DFT results

Calculations on Ba3ThSe7 (Imm2) (on the r2SCAN+rVV10 structure) with DD-RSH-CAM with spin-orbit coupling yield a theoretical band gap of 2.12 eV.
With vdW-DF-cx, we obtain for blythite (Mn<sub>5</sub>Si<sub>3</sub>O<sub>12</sub>) a spin moment of Mn of 4.25 μB.
Calculations on Tl2O (R-3m) with r²SCAN0 yield a theoretical least direct gap of 2.01 eV.
Calculations on herzenbergite (SnS) with PET-MAD (a learned potential that was trained on r²SCAN), at its own relaxed structure and not DFT's yield a volume of 25.3 Å³ per atom. In experiments on it, the volume is 24.31 Å³/atom (diffraction).
With r²SCAN-L, we obtain for sulvanite NbCu<sub>3</sub>S<sub>4</sub> (P-43m) a volume of 20.8 Å³ per atom. Measurements on it find a volume of 20.80 Å³/atom (294 K, diffraction).
Calculations on orthorhombic SbSBr (Pnma) with MS2 yield a lattice constant a of 8.388 Å, a lattice constant b of 3.950 Å and a lattice constant c of 10.214 Å. In the lab, it shows a = 8.26, b = 3.97, c = 9.79 Å (diffraction, on the paper's own axes).
Calculations on monoclinic B<sub>4</sub>C (Cm) with hybrid DFT (HSE06) yield an energy of formation of -0.12 eV per atom. Experimentally, B4C (R-3m) has a formation enthalpy of -71 kJ/mol (298 K).
Calculations on orthorhombic TaCaO<sub>2</sub>N (Pmc2<sub>1</sub>) with SCAN yield a theoretical band gap of 2.13 eV. Measurements on TaCaO2N (alloy, Pnma) find a band gap of 2.6 eV.
With DFT (LDA), we obtain for β′-ZnCu a lattice constant a of 2.870 Å. Experiment gives it a = 2.94 Å (β', B2, phase below 450 °C).
Calculations on monoclinic EuK<sub>2</sub>GeSe<sub>5</sub> (P2<sub>1</sub>/c) with HSEsol yield a lattice constant a of 11.679 Å, a lattice constant b of 9.950 Å, a lattice constant c of 8.815 Å and a cell angle β of 90.96 degrees.
Calculations on ceria (CeO<sub>2</sub>) with BEEF-vdW, with its ensemble's spread yield an energy of formation of -3.41 eV per atom. Experiment gives it a formation enthalpy of -1088.3 kJ/mol, or -3.7598 eV/atom.
With vdW-DF3-opt2, we obtain for V2GeC (P63/mmc) an energy of formation of -0.54 eV per atom.
Calculations on orthorhombic GeS (Pnma) with B3LYP yield an electronic permittivity of 5.97. In experiments on it, the electronic permittivity is 14.8 (along c).
With optB88-vdW, we obtain for monoclinic InKSe<sub>2</sub> (C2/c) an energy of formation of -0.94 eV per atom.
With HSE06+D3, we obtain for monoclinic CuF<sub>2</sub> (P2<sub>1</sub>/c) a lattice constant a of 3.332 Å, a lattice constant b of 4.530 Å, a lattice constant c of 5.315 Å and a cell angle β of 120.90 degrees. Experimentally, CuF2 (P21/c) has a = 3.294, b = 4.568, c = 5.358 Å (4.2 K, neutron powder diffraction, on the paper's own axes).
Calculations on Y2Fe14B (P42/mnm) with PBE0 yield a spin moment of Y of 0.50 μB, a spin moment of Fe of 3.17 μB and a spin moment of B of 0.34 μB. In the lab, it shows an ordered moment of 2.4 μB (for Fe, 8j1 site, neutron diffraction).
Calculations on scheelite-type CaMoO4 (I41/a) with PET-MAD, Reuss's bound at 300 K, on a structure that the potential relaxed and DFT didn't yield a bulk modulus of 80 GPa. Experiment gives CaMoO4 (I41/a) a bulk modulus of 83 GPa.
With BEEF-vdW, we obtain for Fe2BP3O12 (P63/m) a lattice constant a of 8.133 Å and a lattice constant c of 7.561 Å. Experiment gives it a = 8.035, c = 7.416 Å (293 K, diffraction).
With DFT (r2SCAN), we obtain for orthorhombic AlPd<sub>2</sub> (Pnma) a volume of 14.3 Å³ per atom.
Calculations on orthorhombic V<sub>2</sub>C (Pbcn) with HSE06+D3 yield a lattice constant a of 4.391 Å, a lattice constant b of 5.688 Å and a lattice constant c of 4.877 Å. As measured, V2C (Pbcn) has a = 4.57, b = 5.742, c = 5.026 Å (diffraction, on the paper's own axes).
Calculations on beryllonite (NaBePO4) (P2_1/c) with DFT (r2SCAN) yield a lattice constant a of 8.118 Å, a lattice constant b of 7.787 Å, a lattice constant c of 16.316 Å and a cell angle β of 119.78 degrees.
With G0W0@r²SCAN, plus r²SCAN's shift by spin-orbit coupling, we obtain for Cs2SnI6 (Fm-3m) (on the r2SCAN+rVV10 structure) a theoretical least direct gap of 1.46 eV.
With LAK, we obtain for tetragonal CeC<sub>2</sub> (I4/mmm) a volume of 16.7 Å³ per atom. Measurements on it find a volume of 16.21 Å³/atom (diffraction).
Calculations on monoclinic Tl<sub>2</sub>Te<sub>3</sub> (Cc) with optB86b-vdW yield a lattice constant a of 11.952 Å, a lattice constant b of 6.710 Å, a lattice constant c of 10.284 Å and a cell angle β of 122.68 degrees.
Calculations on A15 V3Ir (Pm-3n) with optB88-vdW yield a longitudinal speed of sound of 6.16 km/s, a transverse speed of sound of 3.35 km/s and a Debye temperature of 465 K. When it is measured, the Debye temperature is 460 K (calorimetric, specific heat).
Calculations on orthorhombic TaBiO<sub>4</sub> (Pnna) (on the r2SCAN structure) with r²SCANh yield a theoretical least direct gap of 4.34 eV. As measured, TaBiO4 (P-1) has a band gap of 2.77 eV (powder, UV-visible diffuse reflectance).
Calculations on zinc-blende MnS with PBE0 yield a theoretical least direct gap of 4.23 eV.
With PBE+D3, we obtain for orthorhombic MgBaF<sub>4</sub> (Cmc2<sub>1</sub>) a bulk modulus of 59 GPa. Measurements on MgBaF4 (Cmc21) find a bulk modulus of 60.65 GPa (orthorhombic, 293 K, adiabatic, Hill average of measured single-crystal constants, ultrasonic pulse).
With BLYP, we obtain for scheelite-type SrMoO4 (I41/a) a longitudinal speed of sound of 4.76 km/s, a transverse speed of sound of 2.59 km/s and a Debye temperature of 342 K. In experiments on it, the longitudinal speed of sound is 5.106 km/s (298 K, Hill average from single-crystal elastic constants, ultrasonic pulse), the transverse speed of sound is 2.83 km/s (298 K, Hill average from single-crystal elastic constants, ultrasonic pulse) and the Debye temperature is 252 K (scheelite, from elastic constants).
With r²SCANh, we obtain for LaPdBi (F-43m) an elastic constant C33 of 138 GPa, an elastic constant C44 of 31.8 GPa and an elastic constant C66 of 31.8 GPa.
With MS2, we obtain for NbIr (P4/mmm) a volume of 15.6 Å³ per atom. In the lab, NbIr (P4/mmm) shows a volume of 15.65 Å³/atom (diffraction).
With BLYP, we obtain for K2Mo2O7 (P-1) an energy of formation of -2.26 eV per atom.